Computed values

When gallium nitride (space group P63/mmc) (initial structure: NiAs type) is calculated with DFT (PBE) (remark: without LO-TO splitting), the highest-frequency Γ mode without LO–TO splitting is 571 cm-1. When GaN (F-43m) is measured, the highest zone-centre phonon is 552 cm⁻¹.
When Cr1 N2 Zr1 (space group P4/mmm) is calculated with DFT (PBEsol), the magnetic moment per atom is 0.73 Bohr magnetons per atom.
We ran vdW-DF-cx on B2 Co3 Ni1 (space group Fmm2) (uniaxial [010] strain of +1.5%, laterally clamped) and found that its magnetic moment per atom is 0.41 Bohr magnetons per atom.
We ran MACE-MPA-0 (machine-learned potential) on Al2 Co1 Ru1 (space group P4/mmm) and found that its volume per atom is 12.7 Å^3/atom.
When Cr5B2Si (space group I4/mcm) is calculated with LAK, the electronic density of states near the Fermi level (within about 0.4 eV) is 0.861 states/eV per atom.
We ran TPSS on C2 N1 Ti2 V1 (space group P-3m1) (remark: doubtful: it includes the strain energy of another functional's geometry) and found that its ΔH_f is -1.16 eV per atom.
When ordered Cd0.5Hg0.5Te (space group P-4m2) ([100] axis strained uniaxially by -1%) is calculated with DFT (PBEsol), the lattice constant c is 6.533 Å, the ρ is 6.870 g/cc, the mean distance to the closest neighbouring atom is 2.812 Å, the minimum first-shell coordination distance d_min of Hg is 2.818 Å, the longest Hg–neighbour distance in the first coordination sphere is 2.820 Å and the mean transverse normal strain is 0.359 %.
When Mg1 Zr3 (space group Pm-3m) is calculated with LDA (VWN)+SOC, the electronic density of states near the Fermi level (within about 0.2 eV) is 1.033 states/eV per atom.